ordered GaTe0.5Se0.5 [No. 160], sheet, 2 monolayers by HSE06@PBE (remark: doubtful) -> E_vac − E_VBM 5.2 eV
ZrO2 [Pca21], (100) surface, 13.1 Å film by PBE (remark: doubtful: the cells may differ in a second way, such as a distortion that only some of them made, so their differences needn't come from the stated change) -> E_vac − E_VBM 7.2 eV
AlGa5Se3S3, sheet by PBEsol (remark: doubtful) -> E_vac − E_VBM 5.6 eV
CuInSe2(11-20) surface [No. 160], 6.2 Å thin film by PBE -> E_vac − E_VBM 4.9 eV [experimental value: CuInSe2 (I-42d): ionisation energy 5.65 eV (single crystal, (011) face, photoelectron spectroscopy)]